First-principles data

- monoclinic KCr2Ir2O8 (potassium chromium iridium oxide) (No. 12): PBE+U largest local spin magnetic moment μ_spin 2.910 Bohr magnetons
- LiFeS2O8 (C2/m), +0.75% biaxial strain in the (100) plane: PBE+U largest local spin magnetic moment μ_spin 4.176 Bohr magnetons [experiment: unstrained LiFeS2O8 (P21/c): ordered moment 4.33 μB (for Fe, 1.85 K, neutron powder diffraction)]
- trigonal VSnS4 (vanadium tin sulfide) (No. 156), under biaxial strain of -2.25% in the (0001) plane: DFT-PBEsol largest local spin magnetic moment μ_spin 1.017 Bohr magnetons
- tetragonal CdCoF4 (cadmium cobalt fluoride) (No. 123): DFT (LDA) largest local spin magnetic moment μ_spin 2.564 Bohr magnetons
- hexagonal Sc2CrN2O2 (No. 187): DFT-HSE06 largest local spin magnetic moment μ_spin 2.138 Bohr magnetons
- rhombohedral Ni2HfTiO6 (nickel hafnium titanium oxide) (No. 146): LDA+U largest local spin magnetic moment μ_spin 1.769 Bohr magnetons
- hexagonal Zr2Mn12GaSn11 intermetallic (No. 187): DFT-PBE largest local spin magnetic moment μ_spin 2.360 Bohr magnetons
- monoclinic Cd2MnZnTe4 (cadmium manganese zinc telluride) (No. 8), under uniaxial strain of +2% in the [100] direction: DFT-PBE largest local spin magnetic moment μ_spin 4.789 Bohr magnetons, strain energy E_s 2.088 meV atom⁻¹, uniaxial stress σ (positive in tension) 0.959 GPa